Calculated properties

When NaNiF3 in No. 221 is calculated with r2SCAN+U, the average volume per atom is 12 Å³/atom. In the lab, NaNiF3 (Pnma) shows a volume of 11.42 Å³/atom (293 K, diffraction).
We ran r2SCAN+rVV10 on CrVF4 in No. 12 and found that its calculated direct band gap is 1.50 eV.
When KHI2 in I4/mcm is calculated with r2SCAN+rVV10, the modulus of rigidity (G) is 7 GPa and the Young's modulus is 18 GPa.
We ran HSE06 on TlLuTe2 in R-3m and found that its calculated bandgap is 1.0 eV.